First-principles data

- orthorhombic Sr4SSe3 in Pmmm, orthorhombic: r²SCAN+D3(BJ) (remark: without LO-TO splitting) ω_max(Γ) 214 cm-1
- trigonal ScPd2Mg2 in P-3m1, trigonal: PBEsol (remark: without LO-TO splitting) ω_max(Γ) 280 cm-1
- tetragonal WGe2 in I4/mmm, tetragonal, +1.5% [100] uniaxial strain, lateral dimensions fixed: HSE06 (remark: without LO-TO splitting) ω_max(Γ) 281 cm-1
- B3GaN4 in P3m1: GFN1-xTB (tight binding) (remark: without LO-TO splitting) ω_max(Γ) 1084 cm-1
- Y2Sc2CSn2 in I4/mmm: PET-OMAD-S (machine-learned potential) (remark: without LO-TO splitting) ω_max(Γ) 459 cm-1
- trigonal Cd5MgS4Te2 in P3m1, trigonal: PBEsol (remark: without LO-TO splitting) ω_max(Γ) 343 cm-1
- rocksalt GaTe, [111] axis strained uniaxially by -2%: PBEsol (remark: without LO-TO splitting) ω_max(Γ) 96 cm-1 [expt.: unstrained GaTe (C2/m): highest zone-centre phonon 284 cm⁻¹ (Raman scattering)]
- trigonal Co2Si2Ge in P-3m1, trigonal: HSE12 (remark: without LO-TO splitting) ω_max(Γ) 423 cm-1
- rhombohedral Pb5Se4Te in R-3m, rhombohedral, under 2 GPa: r²SCAN (remark: without LO-TO splitting) ω_max(Γ) 154 cm-1
- GaSb, biaxially strained by +1% in the (001) plane: optB86b-vdW (remark: without LO-TO splitting) ω_max(Γ) 213 cm-1 [expt.: unstrained GaSb (zinc blende, F-43m): highest zone-centre phonon 225.6 cm⁻¹ (Raman scattering)]
- trigonal La4Sc2O9 in P-3m1, trigonal: PBEsol (remark: without LO-TO splitting) ω_max(Γ) 663 cm-1
- tetragonal Ti3Au in P4/mmm, tetragonal: EAM (force field) (remark: doubtful: it relaxed to a cell whose proportions differ from the given one's by over 8%; without LO-TO splitting) ω_max(Γ) 257 cm-1
- monoclinic Y4AsP2Se in P2/m, monoclinic, biaxially strained by +0.75% in the (001) plane: PET-OMat-S (machine-learned potential) (remark: without LO-TO splitting) ω_max(Γ) 291 cm-1
- SrRuP in P4/nmm, -2.4% biaxial strain in the (001) plane, other dimensions held: SevenNet-0 (machine-learned potential) (remark: without LO-TO splitting) ω_max(Γ) 355 cm-1
- rhombohedral Mg2NiCu3 in R-3m, rhombohedral: PBEsol (remark: without LO-TO splitting) ω_max(Γ) 327 cm-1
- hexagonal Ti4GaC2P in P-6m2, hexagonal: PET-OMat-S (machine-learned potential) (remark: without LO-TO splitting) ω_max(Γ) 596 cm-1
- orthorhombic InGa2P2Sb in Imm2, orthorhombic, [010] axis strained uniaxially by -2.25%: HSE06 (remark: without LO-TO splitting) ω_max(Γ) 346 cm-1
- tetragonal Sc2HfNbGe2 in P-4m2, tetragonal, lattice parameters set to Sc2TiNbGe2 values: r²SCAN (remark: without LO-TO splitting) ω_max(Γ) 270 cm-1
- Co2ZrGe2 in I4/mmm, -1.6% biaxial strain in the (110) plane: HSE06 (remark: without LO-TO splitting) ω_max(Γ) 365 cm-1
- RhZn2Ga in P63/mmc: PBEsol (remark: without LO-TO splitting) ω_max(Γ) 265 cm-1
- antiperovskite La3InO in Pm-3m, cubic, under 1 GPa: HSE06 (remark: without LO-TO splitting) ω_max(Γ) 349 cm-1
- orthorhombic BaAgSn in Imm2, orthorhombic: PBEsol (remark: without LO-TO splitting) ω_max(Γ) 135 cm-1
- trigonal Ga2Al2AsSb3 in P3m1, trigonal, biaxially strained by +2% in the (11-20) plane: r²SCAN (remark: without LO-TO splitting) ω_max(Γ) 320 cm-1
- cubic NiGe in P2_13, cubic: r²SCAN (remark: without LO-TO splitting) ω_max(Γ) 246 cm-1